With N12, we obtain for Sc2O2S [P-3m1] a hole effective mass (harmonic mean over directions) of 0.713 m0, a shear modulus (VRH average) of 77.30 GPa, a modulus of elasticity (Hill average) of 198.0 GPa, a second-order elastic constant C11 of 247.2 GPa and a second-order elastic constant C12 of 108.4 GPa. With HSE06, we obtain for MnSnAl [P42/mmc] (remark: doubtful) a bulk modulus K of 48 GPa. With HSE06, we obtain for ZnTiO3 [Cmc21] a calculated minimum direct energy gap of 4.143 eV. Experimentally, ZnTiO3 (R-3) has a band gap of 3.1 eV. Calculations on tetragonal VLi₂CsO₄ [I4̄2m, #121] with PET-MAD-S 1.6 (machine-learned potential) (remark: without LO-TO splitting) yield a highest phonon wavenumber at q = 0 (without LO–TO splitting) of 820 cm^-1. Calculations on monoclinic CdAuI₃ [C2/m, #12] with PBEsol+D3(BJ) yield a calculated minimum direct energy gap of 1.270 eV. With HSE06, we obtain for hexagonal disodium peroxide [P6₃/mmc, #194] (at p = 4.5 GPa) a calculated minimum direct energy gap of 4.184 eV. Calculations on orthorhombic Ni₂W [Immm, #71] with PBEsol yield a bulk modulus K of 279 GPa. Calculations on TlKF2 [R-3m] with PBEsol+D3(BJ) yield a softest optical mode frequency at q = 0 (negative if unstable) of 60.13 cm^-1. With HSE06, we obtain for Ni6SnSb [P-6m2] a formation energy from the elements of -0.16 eV/atom. With MACE-MPA-0 (machine-learned potential), we obtain for VWRhNi [Pmmm] a formation energy from the elements of -0.17 eV/atom. With PBEsol, we obtain for Pb6S2SeTe3 [C2/m] a bulk modulus K of 50 GPa. Calculations on rhombohedral Bi₂Au₃NaKCs [R3m, #160] with HSE06 yield a mean atomic volume of 32.2 Å^3/atom. Calculations on orthorhombic dinitrogen monoxide [Pnma, #62] with HSE06+D3 yield an a of 6.096 Å, a b-axis lattice constant of 5.776 Å, a c-axis length of 5.471 Å, a density of 1.517 g/cm3, a mean nearest-neighbor separation of 1.145 Å and a distance from oxygen to the closest atom in its first coordination shell of 1.187 Å. In experiments on N2O (solid, Pa-3), the density is 1.605 g/cm³ (78 K). Calculations on rhombohedral Zn₃Be₂S₅ [R3m, #160] with PET-MAD-S 1.6 (machine-learned potential) yield a bulk modulus K of 82 GPa. Calculations on tetragonal Zn₂Ni₃W [P4/mmm, #123] with HSE06 yield an electronic density of states near the Fermi level (within about 0.2 eV) of 0.392 states/eV per atom. Calculations on monoclinic SrLiNaBr₄ [Cm, #8] (at p = 2 GPa) with PBEsol yield a mean atomic volume of 27.0 Å^3/atom. Calculations on monoclinic calcium metastannate [C2/m, #12] with G0W0+BSE yield a n(589 nm) with excitonic effects of 1.932. With r2SCAN, we obtain for Li2AgPS4 [I-42m] a calculated bandgap energy of 2.46 eV. Calculations on orthorhombic AlGa₂In₃Sb₆ [C222, #21] with PBEsol (remark: without LO-TO splitting) yield a highest phonon wavenumber at q = 0 (without LO–TO splitting) of 297 cm^-1. Calculations on trigonal InPd₉Sb₂ [P3̄m1, #164] (shear strain of +4.5% between the [0001] and [11̄00] directions) with SevenNet-0 (machine-learned potential) yield a strain energy per atom of 2.848 meV atom⁻¹ and a shearing stress (τ) of 1.172 GPa. Calculations on rhombohedral GdKTe₂ [R3̄m, #166] (+1.6% strain along the [0001] axis, no transverse cell relaxation) with r2SCAN yield a softest optical mode frequency at q = 0 (negative if unstable) of 83.40 cm^-1. With r2SCAN, we obtain for NiZnAs [P4/nmm] a calculated bandgap energy of 0.00 eV. With MACE-MPA-0 (machine-learned potential), we obtain for monoclinic Pb₂SSe [C2/m, #12] a formation energy from the elements of -0.56 eV/atom. With EAM (force field), we obtain for hexagonal AgAu₃ [P6̄m2, #187] a mean atomic volume of 17.0 Å^3/atom. Calculations on rhombohedral Al₄PAsSb₂ [R3m, #160] with PBEsol yield a mean atomic volume of 25.2 Å^3/atom. Calculations on φ-In₂Ag [I4/mcm, #140] with r2SCAN yield a formation energy from the elements of -0.04 eV/atom. Calculations on orthorhombic Nb₄TaN₅ [Amm2, #38] (at the lattice parameters of TaW₄N₅) with OFR2 yield an electronic density of states near the Fermi level (within about 0.2 eV) of 0.080 states/eV per atom. With HSE06, we obtain for tetragonal AlSr [I4/mmm, #139] a calculated bandgap energy of 0.00 eV. With r2SCAN+rVV10, we obtain for rhombohedral Ni₂PtSi₄ [R3̄m, #166] (at p = 3 GPa) an electronic density of states near the Fermi level (within about 0.2 eV) of 0.250 states/eV per atom. With r2SCAN+D3(BJ), we obtain for tetragonal carbon dioxide [P4₂/mnm, #136] (remark: doubtful: two programs disagree under rVV10) a mean atomic volume of 14.0 Å^3/atom. In experiments on CO2 (Pa-3), the volume is 14.82 Å³/atom (150 K, diffraction). Calculations on HgGa4As4Se [R3m] with r2SCAN yield an a of 4.045 Å, a c-axis length of 50.53 Å, a density of 5.971 g/cm3 and a mean nearest-neighbor separation of 2.459 Å. With LAK, we obtain for monoclinic scandium orthoniobate [C2/m, #12] a calculated minimum direct energy gap of 4.343 eV. Experiment gives ScNbO4 (P2/c) an optical gap of 4.8 eV (from a fit with excitons, not a Tauc plot, at room temperature, by diffuse reflectance, on a powder).